Calculated properties

Q: What does r²SCAN give for alpha-Ga2O3 [R-3c, rhombohedral] (+2.4% (10-10) biaxial strain, out-of-plane dimension fixed)?
A: The electron effective mass m* is 0.23 m0.
As measured, Ga2O3 (alpha (corundum, rhombohedral), R-3c) has an electron mass of 0.316 m_e (film, along c, infrared ellipsometry).

Q: What does r²SCAN give for YLu2TaO7 [Cmcm, orthorhombic]?
A: The electron effective mass m* is 1.19 m0.

Q: What does r²SCAN give for Ba3GeO5 [P-43m, cubic]?
A: The electron effective mass m* is 0.41 m0.

Task: estimate the GGA-PBEsol result for La4Ti3O12 [R-3, rhombohedral] (applied [11-20]–[1-100] shear of +5.4%).
Answer: electron effective mass m* 1.39 m0

Q: What does r²SCAN+D3(BJ) give for C16H12N2O8PtS4 [P-1, triclinic] (pressure: 8 GPa)?
A: The electron effective mass m* is 1.01 m0.

Task: estimate the r²SCAN result for Cd2TiO4 [P4322, tetragonal] (cell parameters taken from Zn2TiO4).
Answer: electron effective mass m* 0.85 m0

Task: estimate the r²SCAN result for HMnOI [Pmc21, orthorhombic] (-3% (010) biaxial strain, out-of-plane dimension fixed).
Answer: electron effective mass m* 0.36 m0

Q: What does rSCAN give for cooperite (PtS) (under biaxial strain of +1.5% in the (001) plane)?
A: The electron effective mass m* is 1.03 m0.

Q: What does DFT-LDA give for SnGe3O6 [R3]?
A: The electron effective mass m* is 1.17 m0.

Q: What does r²SCAN give for NiTiO3 [R3]?
A: The electron effective mass m* is 4.16 m0.

Q: What does rVV10 give for C3H5AuClN [P21/m, monoclinic] (remark: doubtful)?
A: The electron effective mass m* is 2.53 m0.

Q: What does r²SCAN give for PbCdS2 [P3m1] (at 1 GPa)?
A: The electron effective mass m* is 0.42 m0.

Q: What does MS1 give for ordered Sn0.1Ge0.3Si0.6 [I-4m2, tetragonal]?
A: The electron effective mass m* is 0.28 m0.

Task: estimate the r²SCAN+D3(BJ) result for C12H4P2Se2 [P-1] (remark: doubtful).
Answer: electron effective mass m* 1.64 m0

Task: estimate the GGA-PBEsol result for ordered CdS0.75Te0.125Se0.125 [Pm, monoclinic] (cell parameters taken from Hg8S6TeSe).
Answer: electron effective mass m* 0.09 m0

Q: What does r²SCAN+D3(BJ) give for SiH8 [I-4m2, tetragonal] (pressure: 0.5 GPa) (remark: doubtful)?
A: The electron effective mass m* is 0.75 m0.

Q: What does rVV10 give for alpha-CF4 [C2/c, monoclinic] (pressure: 0.5 GPa)?
A: The electron effective mass m* is 0.66 m0.

Q: What does HSE03 give for C5H5NO3S [P21/c, monoclinic]?
A: The electron effective mass m* is 2.19 m0.

Q: What does N12 give for In2MnZnF6 [Fm-3m, cubic]?
A: The electron effective mass m* is 0.48 m0.

Task: estimate the rVV10 result for C10H20MgO12 [P-1, triclinic] (pressure: 1.5 GPa).
Answer: electron effective mass m* 1.95 m0

Task: estimate the DFT-LDA result for B1 AlN (uniaxial [001] strain of +1.5%, laterally clamped).
Answer: electron effective mass m* 0.40 m0

Q: What does TASK give for ordered Zn0.4Hg0.6Te [I-4m2, tetragonal]?
A: The electron effective mass m* is 0.06 m0.

Task: estimate the DFT-LDA result for Pb2Mg2SSe3 [P4mm] (+3% biaxial strain in the (110) plane).
Answer: electron effective mass m* 0.63 m0

Q: What does DFT-LDA give for C6H13ClN2 [Cmc21, orthorhombic] (pressure: 3 GPa)?
A: The electron effective mass m* is 1.02 m0.